Simulation summary

crystal	space group	system	method	result	measured
B3NP2	Imm2	uniaxial strain ε = +2.4% along [001]	HSE	calculated Eg^dir 2.005 eV	-
BeBaGeO4	Cm	constrained to the BaBeSiO4 lattice	HSE	calculated Eg^dir 6.018 eV	-
ordered Sc0.75In0.25N	Pmmm	-	AM05	calculated Eg^dir 0.630 eV	-
MgLi2Br4	Cmmm	sheared by +0.75% between the [100] and [001] axes	HSE	calculated Eg^dir 5.827 eV; strain energy 0.037 meV atom⁻¹; σ_shear 0.066 GPa	-
SrHOI	P63mc	-3% biaxial strain in the (0001) plane, other dimensions held	N12-SX	calculated Eg^dir 4.722 eV	-
Pb2ClF5	I4mm	-	evGW0@PBEsol	calculated Eg^dir 4.549 eV	-
Zn2Ba2O2SeTe	P3m1	-	HSE	calculated Eg^dir 1.951 eV	-
CsCaSb	P4/nmm	on the lattice of CsSrSb	optB88-vdW	calculated Eg^dir 1.472 eV	-
CdZnO2	P-4m2	on the lattice of MgZnO2	r2SCANh	calculated Eg^dir 1.270 eV	-
AgKF2	P6_3/mmc	(11-20) biaxial strain, ε = +3%	HSE	calculated Eg^dir 3.980 eV	-
Cd2MgS2Te	P3m1	under 6 GPa	GW (G₀W₀@PBE)	calculated Eg^dir 0.800 eV	-
Ga3P2Sb	Imm2	-	HSE03	calculated Eg^dir 1.298 eV	Ga3P2Sb (alloy, F-43m): band gap = 1.7 eV (film, spectroscopic ellipsometry)